r2SCAN predicts that Y₂MnCo₃ in C2/m has an average volume per atom of 16.3 Å³/atom. r2SCAN+D4 predicts that MoO₃·H₂O in Cm has an average volume per atom of 10.9 Å³/atom. r2SCAN predicts that Sr₁₂(O₂)₁₃ in P1̄ has an average volume per atom of 14.5 Å³/atom. r2SCAN gives Na₂MgC₄ in P4̄m2 an average volume per atom of 20.8 Å³/atom. r2SCAN+D4 gives NBrCl₄ in R3m an average volume per atom of 26.0 Å³/atom. r2SCAN predicts that MgTi₂C in P6₃/mmc has an average volume per atom of 15.5 Å³/atom. HSEsol gives BaPt in Fm3̄m an average volume per atom of 31.4 Å³/atom. As measured, BaPt (P63/mmc) has a volume of 30.01 Å³/atom (293 K, diffraction). r2SCAN+rVV10 predicts that Tl₃AgSe₂ in P2₁/c has an average volume per atom of 27.4 Å³/atom. r2SCAN predicts that LiIr₂B₂ in I4/mmm has an average volume per atom of 11.4 Å³/atom. r2SCAN gives Li₃Fe₃Te₂O₁₂ in P1 an average volume per atom of 10.1 Å³/atom. r2SCAN+rVV10 gives Ag₂ReCl₆ in I4/m an average volume per atom of 25.6 Å³/atom. In experiments on Ag2ReCl6 (R-3), the volume is 23.19 Å³/atom (293 K, diffraction). r2SCAN gives RbNbMo2Te3 in P21/m an average volume per atom of 29.5 Å³/atom.